Simulation summary

wurtzite indium(III) phosphide (No. 186) | HSE06@PBE | computed smallest direct gap 1.299 eV; vs lab value: InP (P63mc): band gap = 1.42 eV (nanostructure, 300 K, photoluminescence)
MoGeSi (No. 107) | PET-OMat-S (machine-learned potential) | elastic constant C44 146.4 GPa
Li4AlGa3C4 (No. 215) | DFT (PBEsol) (remark: doubtful) | mean distance to the nearest neighbour 2.122 Å | lattice constant a 4.923 Å | mean distance from Ga to its 4 nearest neighbours 2.142 Å
ferroelectric LN(11-20) surface (No. 161), 5.2 Å thin film | DFT (PBE) | mean distance to the nearest neighbour 1.859 Å | distance between the film's outermost nuclei 4.870 Å | shortest distance between two atoms 1.791 Å
beta-InGaO3(1 0 0) surface, 12.7 Å thin film | DFT-LDA (remark: doubtful: it includes the strain energy of another functional's geometry) | surface energy 0.65 J/m2
Ti3CN2(0 0 1) surface (No. 71), 13.6 Å thin film | DFT (PBE) | surface energy 2.59 J/m2
D022-TiGa3 | DFT (PBE) | lattice constant a 3.800 Å | lattice constant c 8.810 Å | density 6.710 g/cm³ | mean distance to the nearest neighbour 2.687 Å | shortest distance between two atoms 2.687 Å; vs lab value: a = 3.789, c = 8.734 Å (D022)
BiIn2SbTe6 (No. 8), ultrathin sheet, 1 layer thick | hybrid DFT (HSE06) (remark: doubtful: the step to a band edge, which was taken from another method's bands, may not hold here) | computed band gap 0.32 eV
YScAlN3 (No. 156) | DFT (PBEsol) | lattice constant a 3.180 Å | lattice constant c 7.704 Å | density 4.992 g/cm³ | mean distance to the nearest neighbour 2.210 Å | shortest distance between two atoms 2.142 Å
HgZnTe2 (No. 160) | RPBE | volume 35.0 Å³/atom
PdNi2(11-20) surface (No. 164), 5.3 Å thin film | vdW-DF-cx | work function 4.44 eV
MnFeNi (No. 156) | DFT-LDA | density of states within about 0.2 eV of the Fermi level 1.268 states/eV per atom | mean Fermi velocity 2.831 10⁵ m/s
Ga2AlN2P (No. 8) | MACE-MPA-0 (machine-learned potential) | shear modulus (Hill average) 57.14 GPa | Young's modulus (Hill average) 145.3 GPa | Poisson's ratio (Hill average) 0.271 | Vickers hardness (empirical estimate) 8.629 GPa
zinc-blende aluminium arsenide(1 1 0) surface (No. 216), 12.2 Å thin film | PBE0@PBE | computed band gap 2.31 eV; vs lab value: bulk AlAs (zincblende, F-43m): band gap = 2.15 eV (300 K, indirect)
Ga3PAsSb (No. 156) | DFT (PBE) | density of states within about 0.2 eV of the Fermi level 0.025 states/eV per atom
Cu2HfP2(0001) surface (No. 164), 12.1 Å thin film | DFT-LDA | density of states within about 0.2 eV of the Fermi level 0.175 states/eV per atom
MgHgSe2(11-20) surface (No. 160), 8.6 Å thin film | DFT (PBEsol) | ionization energy 5.83 eV
dititanium carbide (No. 12), B dopant on a C site, 1 out of 12 | MACE-MPA-0 (machine-learned potential) | substitution energy 1.26 eV
CaSnTa2O7 (No. 74) | SCAN (remark: doubtful: it includes the strain energy of another functional's geometry) | energy of formation -2.86 eV/atom
body-centered cubic wolfram, substitutional Ti atom, 1 out of 32 | MACE-MPA-0 (machine-learned potential) | substitution energy -0.78 eV
Si3Ge2Sn(11-20) surface (No. 156), 6.0 Å film with H-terminated surfaces | DFT-LDA | computed band gap 1.45 eV
B2AsSb (P-4m2) | DFT (PBE) | lattice constant a 3.568 Å | lattice constant c 5.070 Å
argutite (germanium oxide), (1 0 0) surface plane, 11.1 Å thin film | DFT (PBEsol) | surface energy 1.07 J/m2
Ge2SSe (No. 11) | rev-vdW-DF2 | volume 22.3 Å³/atom
Ta2NbC3 (No. 164), neutral C vacancy (next to 3 Nb and 3 Ta), 24-atom supercell, referenced to the pure elements | DFT (PBE) (remark: doubtful: it includes the strain energy of another functional's geometry) | defect formation energy 0.57 eV
InAlAsSb(11-20) surface (No. 160), 6.5 Å thin film | optB88-vdW | ionization energy 5.04 eV
NbP (I41md), (110) surface, 4.7 Å film | DFT (PBE) | mean distance to the nearest neighbour 2.498 Å | distance between the film's outermost nuclei 3.802 Å | shortest distance between two atoms 2.462 Å
SnPtS4 (No. 10), ultrathin sheet, N = 2 layers | PW91 | electron affinity 4.76 eV
1T-PtSe2 (P-3m1), sheet, 2 layers | DFT (r2SCAN) | electron affinity 4.69 eV
Ti2BC (P21/m), (100) surface, 13.1 Å film | DFT (PBE) | work function 3.12 eV
hafnium titanate(0 0 1) surface (No. 13), 7.6 Å thin film | DFT (PBE) (remark: doubtful: it includes the strain energy of another functional's geometry) | surface energy 1.05 J/m2
Cd3S2Se (P-3m1), (11-20) surface, 3.9 Å film | DFT (r2SCAN) | surface energy 0.49 J/m2